formula	symmetry	case	functional	remark	result	experiment
BeSO4	I-4	-	r2SCAN+D4	-	volume 11.3 Å3/atom	volume = 11.59 Å³/atom (diffraction)
KY(TeO3)2	Pnma	-	rev-vdW-DF2	-	E_f -2.00 eV/atom	-
Ruddlesden-Popper Ba3Zr2S7	P42/mnm	-	rVV10	-	volume 27.2 Å3/atom	volume = 26.32 Å³/atom (153 K, diffraction)
NaGe3P3	Pmc21	-	HSEsol	-	theoretical E_g (direct) 2.05 eV	-
defect chalcopyrite HgGa2Se4	I-4	on the r2SCAN+rVV10 structure	r2SCAN0	-	theoretical energy gap 2.75 eV	band gap = 1.8 eV (powder, 295 K, diffuse reflectance)
L12 TaRh3	Pm-3m	-	revTPSS	-	E_f -0.62 eV/atom	-
cubic sodium chlorate	-	-	revPBE	-	theoretical E_g (direct) 5.65 eV	-
SmAlO3	Pnma	-	rev-vdW-DF2	4f levels left out	theoretical E_g (direct) 4.73 eV	-
B2 ScIr	Pm-3m	-	rev-vdW-DF2	-	a-axis length 3.208 angstrom	a = 3.206 Å
Tl2TeBr6	P4/mnc	-	r2SCANh	-	E_f -0.71 eV/atom	-
h-lutetium manganite	P63cm	-	vdW-DF-cx	-	spin moment per Mn atom 3.03 Bohr magnetons	ordered moment = 3.3 μB (for Mn, 10 K, neutron powder diffraction)
CsGdZnTe3	Cmcm	-	r2SCAN+D4	-	theoretical E_g (direct) 1.84 eV	optical gap = 2.13 eV (at an unstated temperature, by optical absorption, on a single crystal)